Simulation summary

Formula, Symmetry, System, lab value, Method, Cell volume per atom [Å³/atom]
Ba3Ca3Se5S, Cm, -, -, r2SCAN-L, 30.2
orthorhombic Ba2Tl2O5, #46, -, Ba2Tl2O5 (Pnma): volume = 18.17 Å³/atom (diffraction), DFT (r2SCAN), 18.2
tetragonal PbGe3, #122, -, -, DFT (r2SCAN), 27.0
rhombohedral dimolybdenum nitride, #166, 2 GPa, Mo2N (I41/amd) at ambient pressure: volume = 11.76 Å³/atom (diffraction), DFT (LDA), 11.5
AuPt2, P-3m1, -, -, LAK, 17.0
hexagonal molybdenum monophosphide, #187, ε_biax = +1% in the (11-20) plane, unstrained MoP (P-6m2): volume = 14.35 Å³/atom (diffraction), HISS, 14.1
cubic ordered MgS0.25Se0.75, #221, under uniaxial strain of -0.5% in the [001] direction, -, PET-OMat-S (machine-learned potential), 20.1
monoclinic Cu2CdGeSeTe3, #8, ε_biax = -1.5% in the (001) plane, -, SG4, 26.2
monoclinic ordered Hf0.5Ti0.5O2, #12, -, -, PET-OMat-S (machine-learned potential), 13.0
pyrite-type plumbic oxide, -, -, PbO2 (P42/mnm): volume = 13.88 Å³/atom (diffraction), CAM-B3LYP, 12.6
rhombohedral Cd2Zn5Te7, #160, -, -, MACE-MPA-0 (machine-learned potential), 31.8
α-vanadia, -, ε_biax = -1.5% in the (100) plane, unstrained V2O5 (Pmmn): volume = 12.65 Å³/atom (diffraction), r2SCAN+D3(BJ), 12.2